compound & symmetry & experiment & functional & remark & volume [Å^3/atom] \\
\hline
Mn$_{2}$FeAs & F-43m & - & PET-OMat-S (machine-learned potential) & - & 11.7 \\
cesium silver bismuth bromide double perovskite & - & - & PET-MAD-S 1.6 (machine-learned potential) & - & 36.4 \\
AgAu$_{3}$Sb$_{4}$Te$_{4}$ & Cm & - & HSE & doubtful: it relaxed to a cell whose proportions differ from the given one's by over 8% & 28.6 \\
BaCdCr2O8 & I-4m2 & - & r2SCAN+rVV10 & - & 15.1 \\
Y$_{3}$CBi & P4/mbm & - & PET-OMAD-S (machine-learned potential) & doubtful & 22.9 \\
La2AgSi & P21/m & - & r2SCAN+rVV10 & - & 27.3 \\
CaLaPdAg & Pm & - & GGA-PBEsol & - & 25.0 \\
V$_{2}$Se$_{3}$ & P-1 & - & r²SCAN & not the ground state & 20.1 \\
Sc4PdGa3 & P4/mmm & - & PET-OMat-S (machine-learned potential) & - & 18.8 \\
monoclinic Cu2SiS3 & Cc & - & HSE & - & 17.7 \\
Ta7NbAu4 & I4mm & - & r²SCAN & - & 17.7 \\
Ru$_{4}$Au$_{5}$ & I4/mmm & - & HSE & - & 15.7 \\
Cs$_{2}$KRbHg$_{2}$Te$_{2}$ & P4$_{2}$22 & - & r²SCAN & - & 42.0 \\
Tl$_{2}$TeCl$_{2}$Br$_{4}$ & C2/m & - & GGA-PBEsol & - & 30.7 \\
SnGe$_{3}$RuP$_{4}$ & P1 & - & GGA-PBEsol & - & 18.8 \\
Pd$_{3}$B & P6$_{3}$22 & Pd3B (Pnma): volume 12.49 Å³/atom (diffraction) & r²SCAN & - & 13.3 \\
Hg5SeTe4 & Cm & - & SevenNet-0+D3(BJ) (machine-learned potential) & - & 34.1 \\
PdPtF$_{8}$ & Imm2 & - & HSE & - & 13.2 \\
Ba$_{2}$Sr$_{4}$TiO$_{8}$ & I4/mmm & - & HSE & - & 18.0 \\
neodymium ditelluride & P4/nmm & volume 29.30 Å³/atom (diffraction) & r²SCAN & - & 31.3 \\
Cs$_{4}$Au$_{4}$I$_{7}$Br$_{5}$ & Cmm2 & - & r²SCAN & - & 39.3 \\
ZrSc$_{3}$Co$_{8}$Al$_{4}$ & Pm-3m & - & GGA-PBEsol & - & 13.0 \\
Zr$_{2}$Co$_{2}$Au & P4/mbm & - & EAM (force field) & doubtful: it relaxed to a cell whose proportions differ from the given one's by over 8% & 17.1 \\
Ta$_{3}$Zr$_{3}$GaBi$_{2}$ & P-62m & - & MACE-MPA-0 (machine-learned potential) & - & 20.8 \\